Benchmark for C6H15F4NS (P-1)

Volume: calculated: r2SCAN+rVV10 8.13 Å³/atom | expt.: 8.81 Å³/atom (153 K, diffraction)